Calculated properties

* ordered Sc₀.₇₅In₀.₂₅N in Pm3̄m: DFT-PBE average volume per atom 11.9 A^3/atom
* ordered GaP₀.₂₅Sb₀.₇₅ in Pmm2: DFT-PBEsol average volume per atom 26.2 A^3/atom
* ruthenium nickel silicide RuNiSi in F4̄3m: DFT-PBE c11 203.9 GPa, c12 193.8 GPa, c44 -4.62 GPa
* lanthanum yttrium oxide LaYO₃ in P3m1, at 10 GPa: CHGNet 0.3.0+D3(BJ) (machine-learned potential) average volume per atom 13.9 A^3/atom
* Ge3Si5 in P3m1: DFT-PBEsol average volume per atom 21.1 A^3/atom
* lithium tantalum niobium oxide Li₂TaNbO₆ in R3: RPBE average volume per atom 11.9 A^3/atom
* HfTi3O8 in Cmmm, +1.5% uniaxial strain along [010]: GFN1-xTB (tight binding) average volume per atom 9.8 A^3/atom
* ordered TiS₁.₅Se₀.₅, atomically thin sheet, -2% uniaxial strain along a shortest lattice vector: revPBE electron affinity χ 5.72 eV
* ordered Si₀.₅Ge₀.₅ in Pmna: GW (G₀W₀@PBE) calculated bandgap energy 0.88 eV; vs measured: Si0.5Ge0.5 (alloy, amorphous): optical gap 1.45 eV (film, hydrogenated a-Si,Ge:H, about 50 at.% Ge, glow discharge, Tauc plot)
* FePt2Ni in Pmmm: optB88-vdW ΔEf -0.18 eV/atom
* titanium niobium aluminum carbide TiNbAlC in P3̄m1, P-3m1 order with 17% unlike pairs: DFT-PBEsol ΔEf -0.69 eV/atom
* Ti₆GaBSb in P6̄, +1% uniaxial strain along [0001]: MACE-MPA-0 (machine-learned potential) total energy per atom referenced to zero strain 0.549 meV per atom, uniaxial tensile stress (negative in compression) 1.083 GPa
* AlInO3 in R-3c, on the lattice of ScInO3: DFT-r2SCAN hole effective mass (harmonic mean over directions) 0.652 m₀
* cadmium tantalum oxide CdTaO₃ in Pm3̄m: SevenNet-0 (machine-learned potential) bulk modulus B0 173 GPa
* cadmium magnesium zinc oxide Cd₃MgZn₂O₆ in P31m, -0.5% uniaxial strain along [11-20]: DFT-r2SCAN average volume per atom 13.9 A^3/atom
* Cs₂GeCl₃I₃ in R3m, +1.5% uniaxial strain along [0001], other dimensions held: DFT-HSE06 calculated direct gap Eg,dir 1.113 eV
* Lu₄P₂O₃ in P6̄m2: SevenNet-0+D3(BJ) (machine-learned potential) (remark: without LO-TO splitting) highest phonon wavenumber at q = 0 (without LO–TO splitting) 568 cm^-1
* CaCO₃ in Pnma: SevenNet-l3i5 (machine-learned potential) average volume per atom 12.9 A^3/atom; vs measured: volume 11.35 Å³/atom (diffraction)
* titanium tantalum aluminum carbide TiTaAlC in P3̄m1, -3% biaxial strain in the (0001) plane: PET-OMat-S (machine-learned potential) total energy per atom referenced to zero strain 29.32 meV per atom, average in-plane normal stress (+ tensile, − compressive) -11.82 GPa
* potassium sodium nickel fluoride KNaNiF₄ in Fmm2, +1% biaxial strain in the (110) plane: PET-OMat-S+D3(BJ) (machine-learned potential) average volume per atom 14.3 A^3/atom
* BC₂N in Pmm2, +4.5% uniaxial strain along [010]: DFT (LDA) average volume per atom 6.0 A^3/atom
* Mg₂ZrGeO₆ in R3: DFT (LDA) (remark: doubtful) hole effective mass (harmonic mean over directions) 3.106 m₀
* Sn2GeSiO8 in Cmm2, -1.5% biaxial strain in the (010) plane: HSE03 calculated bandgap energy 3.06 eV
* potassium lanthanum titanium oxide KLaTi₂O₆ in Fm3̄m: DFT-HSE06 (remark: doubtful: it includes the strain energy of another functional's geometry) relative energy E_rel (reference: Pmm2 ordering) 58.86 meV per atom